{"formula": "HfZrS2Se2", "sg": "C2/m", "case": "sheet, 1 layer", "xc": "r²SCAN+rVV10", "theoretical smallest direct gap [eV]": 1.148}
{"formula": "B20 PdAl", "case": "Zn substituting for Pd (Zn(Pd)), 1 out of 16", "xc": "r²SCAN+rVV10", "remark": "doubtful", "substitution energy [eV]": 1.33}
{"formula": "La2CrO6", "sg": "C2/c, no. 15", "xc": "DFT-PBEsol", "formation energy [eV per atom]": -2.88}
{"formula": "FeGe5N6O3", "sg": "P1", "case": "middle pair", "xc": "r²SCAN+rVV10", "net spin moment of the cell [μB]": 8, "largest spin moment on one atom [μB]": 3.493}
{"formula": "Co3NiCu2", "sg": "Pm, no. 6", "xc": "DFT (r2SCAN)", "lattice constant a [Å]": 3.504, "lattice constant b [Å]": 3.554, "lattice constant c [Å]": 5.593, "density [g/cm³]": 9.100, "mean distance to the nearest neighbour [Å]": 2.457, "mean distance from Ni to its 12 nearest neighbours [Å]": 2.506}
{"formula": "Hf2V2C3N", "sg": "Pmmm, no. 47", "case": "neutral vacancy on the vanadium sublattice (v(V)) (next to 4 C and 2 N), relative to the pure elements, supercell of 32 atoms", "xc": "r²SCAN+SOC", "formation energy [eV]": 3.44}
{"formula": "Ga4N2PAs", "sg": "Pm", "case": "neutral P vacancy, 32-atom cell", "xc": "DFT (r2SCAN)", "density of states within about 0.4 eV of the Fermi level [states/eV per atom]": 0.102}
{"formula": "SrAu6Si", "sg": "R-3m, no. 166", "xc": "PET-MAD-S 1.6 (machine-learned potential)", "volume [Å³ per atom]": 21.7}
{"formula": "LiZrPtGa", "sg": "F-43m, no. 216", "case": "neutral antisite Ga on the Zr sublattice (Ga(Zr)), relative to the pure elements, supercell of 32 atoms", "xc": "PET-OMAD-S (machine-learned potential)", "formation energy [eV]": 1.14}
{"formula": "rock-salt indium(II) telluride", "case": "Pb substituting for In (Pb(In)), 1 out of 16", "xc": "r²SCAN+SOC", "remark": "doubtful: it includes the strain energy of another functional's geometry", "substitution energy [eV]": 0.12}
{"formula": "GeSi4C2", "sg": "Cm, no. 8", "case": "As substituting for Si (As(Si)) (site 5 of 8), 1 out of 24", "xc": "hybrid DFT (HSE06)", "substitution energy [eV]": 0.04}
{"formula": "CuAu-type NiPt", "xc": "DFT-PBEsol", "density of states within about 0.4 eV of the Fermi level [states/eV per atom]": 1.518, "spin polarisation near the Fermi level [%]": -32.71, "largest spin moment on one atom [μB]": 0.683, "expt.": "Ni0.5Pt0.5 (alloy, Fm-3m): ordered moment = 0.28 μB (for Ni, magnetic diffuse neutron scattering)"}
{"formula": "NbPo2H", "sg": "R3m", "case": "sheet, 1 layer", "xc": "rVV10", "formation energy [eV per atom]": -0.11}
{"formula": "NbPd2", "sg": "Immm, no. 71", "xc": "r²SCAN+SOC", "density of states within about 0.4 eV of the Fermi level [states/eV per atom]": 0.612}
{"formula": "ScHf3Ir12", "sg": "P4/mmm, no. 123", "case": "neutral vacancy on the Ir sublattice (V(Ir)) (site 3 of 5), relative to the pure elements, supercell of 32 atoms", "xc": "DFT-PBEsol", "formation energy [eV]": 2.93}
{"formula": "GaAlSeS", "sg": "P3m1, no. 156", "case": "2D sheet, 2-layer", "xc": "HSE06+D3", "cleavage energy [J/m²]": 0.21}
{"formula": "SrMg2PtGe", "sg": "I4mm", "case": "(100) surface, 8.8 Å film", "xc": "DFT (r2SCAN)", "density of states within about 0.2 eV of the Fermi level [states/eV per atom]": 0.469}
{"formula": "CaLaInSn", "sg": "F-43m, no. 216", "case": "neutral antisite Ca on the Sn sublattice (Ca(Sn)), 32-atom host supercell", "xc": "DFT (r2SCAN)", "mean outward shift of the defect site's first shell of neighbours [Å]": 0.185, "largest shift of a host atom [Å]": 0.252}
{"formula": "CaZnAsH", "sg": "R-3m", "case": "neutral H vacancy, 56-atom cell, from the pure elements", "xc": "PET-OMat-S (machine-learned potential)", "formation energy [eV]": 0.87}
{"formula": "MgTiCu4", "sg": "P4/mmm, no. 123", "case": "neutral antisite Ti on the Mg sublattice (Ti(Mg)), 24-atom host supercell", "xc": "MS1", "density of states within about 0.4 eV of the Fermi level [states/eV per atom]": 0.476, "spin polarisation near the Fermi level [%]": 11.77, "largest spin moment on one atom [μB]": 0.451}
{"formula": "ordered Hf0.5Ti0.5Ni", "case": "film with its surfaces parallel to the (11-20) planes, approximately 8 Å thick, indexed in the unit cell of the ordered structure", "xc": "optB88-vdW", "density of states within about 0.2 eV of the Fermi level [states/eV per atom]": 0.970}
{"formula": "CaTeO4", "sg": "P2/c", "case": "Sc substituting for Ca, 1 in 8", "xc": "PET-OMAD-S+D3(BJ) (machine-learned potential)", "substitution energy [eV]": -1.67}
{"formula": "GaAlS2Se", "sg": "Cm, no. 8", "case": "Si substituting for Al (Si(Al)), 1 out of 6", "xc": "DFT (r2SCAN)", "substitution energy [eV]": 3.14}
{"formula": "(100) NbPd7 surface", "sg": "I4/mmm, no. 139", "case": "9.8-Å-thick slab", "xc": "DFT-PBEsol", "density of states within about 0.2 eV of the Fermi level [states/eV per atom]": 0.693}
{"formula": "(110) RuCuGa2 surface", "sg": "P4/mmm, no. 123", "case": "6.6-Å-thick slab", "xc": "DFT (r2SCAN)", "surface energy [J/m²]": 1.21}
{"formula": "RbLaS2", "sg": "R-3m", "case": "(11-20) surface, 4.3 Å film", "xc": "hybrid DFT (HSE06)", "mean distance to the nearest neighbour [Å]": 2.845, "distance between the film's outermost nuclei [Å]": 2.413, "shortest distance between two atoms [Å]": 2.693}
{"formula": "anatase TiO2", "sg": "I41/amd", "case": "(101) surface, 10.5 Å film", "xc": "HSE12s", "theoretical band gap [eV]": 4.49, "expt.": "bulk TiO2 (anatase, I41/amd): band gap = 3.3 eV (powder, UV-vis diffuse reflectance)"}
{"formula": "(100) BaPd2P4 surface", "sg": "I4/mmm, no. 139", "case": "13.6-Å-thick slab", "xc": "rVV10", "work function [eV]": 4.32}
{"formula": "(110) NbPtSi surface", "sg": "Pnma, no. 62", "case": "6.6-Å-thick slab", "xc": "DFT (r2SCAN)", "theoretical band gap [eV]": 0.00}
{"formula": "(101) Nb4MoGe3 surface", "sg": "I4/mcm, no. 140", "case": "6.8-Å-thick slab", "xc": "SevenNet-0 (machine-learned potential)", "surface energy [J/m²]": 1.66}
{"formula": "Sn4AsTe7", "sg": "P-3m1", "case": "P substituting for Te (site 4 of 4), 1 in 21", "xc": "rVV10", "density of states within about 0.4 eV of the Fermi level [states/eV per atom]": 0.523}
{"formula": "BaSrMg2Bi4", "sg": "I4mm, no. 107", "xc": "HISS", "remark": "doubtful: the k-points may have missed a band edge, or a crossing of bands", "theoretical widest gap near the Fermi level [eV]": 0.232, "theoretical gap between filled and empty levels [eV]": 0.232}